Crystal, Symmetry, Method, Result, measured
LiInI4, C2, DFT (PBE), magnetization M 0.00 μB per atom, -
ZnCoO(PO4), "C2/c, no. 15", r²SCAN+U, maximum local magnetic moment 2.95 μ_B; saturation magnetisation μ_0M_s 0.00 T; magnetic energy difference ΔE = E_other − EFM (lowest-energy other order) -137 meV per magnetic atom, -
Rb4Au3Sb2, "P-3m1, no. 164", r2SCAN meta-GGA, theoretical density 5.77 g/cm³; cohesive energy Ec 2.50 eV per atom, -
TlLu2CuS4, P2/m, r²SCAN+rVV10, theoretical density 7.09 g/cm³; formation energy with respect to competing phases 10 meV atom⁻¹; cohesive energy Ec 5.12 eV per atom, -
Cs4LaTaP4, I222, HSE06 hybrid DFT, calculated Eg 1.29 eV, -
CdSnSb2, "Pmc2_1, no. 26", r²SCAN+rVV10, theoretical density 5.73 g/cm³; formation energy with respect to competing phases 20 meV atom⁻¹; cohesive energy Ec 2.63 eV per atom; N(EF) 0.01 per eV per atom, -
W2Re5B4, "R-3m, no. 166", DFT (PBE), mean atomic volume 12.2 Å3/atom, -
Ca2LuRh2, "Immm, no. 71", DFT (PBE), mean atomic volume 23.8 Å3/atom, -
CsRb2K2Br5, "C2/m, no. 12", r2SCAN meta-GGA, formation energy -1.95 eV per atom, -
BeGaAsTe, "R3m, no. 160", HSE06 hybrid DFT, calculated Eg 1.68 eV, -
ThIn, "Cmcm, no. 63", DFT (PBEsol), formation energy -0.26 eV per atom, -
ScF3, "Fd-3m, no. 227", "PET-OMAD, quasi-harmonic to first order (on a structure that the potential relaxed and DFT didn't)", "αL (directional avg., 300 K, ML potential) -3.5 ×10⁻⁶ K⁻¹; average linear CTE (300–1000 K, MLIP) -1.9 ×10⁻⁶ K⁻¹; average Grüneisen parameter at 300 K from a machine-learning potential -0.28; lattice thermal expansion coefficient (1/a)(da/dT) at 300 K with an ML potential -3.5 ×10⁻⁶ K⁻¹; b-axis CTE at 300 K (ML potential) -3.5 ×10⁻⁶ K⁻¹; MLIP-predicted c-axis CTE at 300 K -3.5 ×10⁻⁶ K⁻¹", "ScF3 (Pm-3m): linear thermal expansion coefficient = -8 10⁻⁶/K (295 K, compiled room-temperature measurements); ScF3 (cubic ReO3-type, Pm-3m): linear thermal expansion coefficient = -3.4 10⁻⁶/K (powder, 295 to 800 K, temperature-dependent X-ray diffraction); ScF3 (cubic, Pm-3m): linear thermal expansion coefficient = -3.88 10⁻⁶/K (powder, 325 to 675 K)"